crystal, space group, system, theory, remark, result, measured
MnFePdNi(110) surface, P4mm, film thickness 7.6 Å, GGA-PBEsol, -, average nearest-neighbor distance 2.450 Å; film thickness t from the outermost nuclear positions 6.101 Å; closest atom–atom distance 2.362 Å, -
CdHg2Te3, P3m1, "substitutional I on the Te site (I_Te) (next to 4 Hg), 1 out of 12", r2SCAN+D3(BJ), -, calculated highest occupied to lowest unoccupied eigenvalue gap 0.000 eV, -
BaSr2Ti3O9, P-3m1, "neutral vacant O site (Va_O) (site 1 of 2), 30-atom host supercell", GGA-PBEsol, -, calculated largest Eg near the Fermi energy 2.126 eV; calculated highest occupied to lowest unoccupied eigenvalue gap 0.000 eV, -
ZrTiNO, R3m, "neutral Ti-on-Zr antisite, 28-atom cell, from the pure elements", LAK, doubtful: it includes the strain energy of another functional's geometry, formation energy -0.15 eV, -
InGaAs2, P3m1, "substitutional Al on the Ga site (Al_Ga), 1-in-9 doping, with -1.5% equibiaxial strain parallel to (0001)", rev-vdW-DF2, doubtful: it includes the strain energy of another functional's geometry, substitutional energy -0.42 eV, -
NbWS2Se2, P3m1, "substitutional P on the S site (P_S) (next to 3 Nb), 1 out of 8", vdW-DF-C09, -, mean density of states in a window of roughly ±0.4 eV centred on EF 0.381 states/eV per atom, -
HfSSe, Cm, "neutral vacant Hf site (Va_Hf) (next to 3 S and 3 Se), 27-atom cell, μi = μi(pure element)", r2SCAN+D3(BJ), -, formation energy 7.12 eV, -
orthorhombic NiGe(100) surface, Pnma, film thickness 10.6 Å, GGA-PBEsol, -, γ_surf 2.02 J/m^2, -
Cr3MnGaAl, P4mm, -, PET-OMat-S (machine-learned potential), -, lowest zone-centre optic mode frequency (negative when imaginary) 136.2 cm-1, -
MnCoSi(100) surface, Pnma, film thickness 5.6 Å, BLYP, doubtful: it includes the strain energy of another functional's geometry, γ_surf 1.82 J/m^2, -
InBi(100) surface, P4/nmm, film thickness 7.3 Å, GGA-PBEsol, doubtful, mean density of states in a window of roughly ±0.2 eV centred on EF 0.517 states/eV per atom, -
Al2PAs, P3m1, -, DFT-LDA, -, average volume per atom 21.3 Å^3/atom, -
ScInAlN3, P3m1, "(11-20) surface, 6.2 Å film", GGA-PBEsol, -, γ_surf 2.10 J/m^2, -
Zn4SSeTe2(010) surface, Cm, film thickness 4.2 Å, GGA-PBE, -, average nearest-neighbor distance 2.391 Å; film thickness t from the outermost nuclear positions 3.019 Å; closest atom–atom distance 2.272 Å, -
WMoSi4, P2_1/m, "substitutional As on the Si site (As_Si) (next to 2 Mo, 5 Si and 3 W), 1 out of 16", r²SCAN, doubtful: it includes the strain energy of another functional's geometry, substitutional energy 1.25 eV, -
Pt3Au, Pm-3m, -, SevenNet-0 (machine-learned potential), -, ΔEf 0.06 eV per atom, -
Zr2MoWO10, Cm, -, GGA-PBEsol, -, orientationally averaged effective hole mass (harmonic average) 1.924 mₑ; max. Γ phonon freq. (computed cell) 975.3 cm-1, -
ZrGeSi4N8, Pm, -, GFN1-xTB (tight binding), doubtful: it relaxed to a cell whose proportions differ from the given one's by over 8%, CBM effective mass 4.97 mₑ, -
α-quartz SiO2(0001) surface, -, film thickness 10.9 Å, HSE06@PBE, -, calculated minimum direct band gap 5.744 eV, "bulk SiO2 (P42/mnm): optical gap = 8.75 eV (single crystal, 290 K, optical absorption threshold)"
HfZrBr6Cl2, P1, -, PBE+D3(BJ), doubtful, orientationally averaged effective hole mass (harmonic average) 1.518 mₑ, -
InAlN2, -, "(11-20) film, about 8 Å thick (on the ordered crystal's own axes), with Y for the outermost In", r²SCAN, -, calculated minimum direct band gap 1.843 eV, -
hexagonal perovskite RbNiCl3, -, "neutral interstitial Ni (Ni_i), 30-atom cell, μi = μi(pure element)", PET-OMat-S (machine-learned potential), -, formation energy 1.65 eV, -
TaMoSe2Te2, P-6m2, -, rev-vdW-DF2, doubtful, mean density of states in a window of roughly ±0.4 eV centred on EF 0.523 states/eV per atom, -
CoPtNi6Si8, Pm, -, r²SCAN, -, average volume per atom 12.3 Å^3/atom, -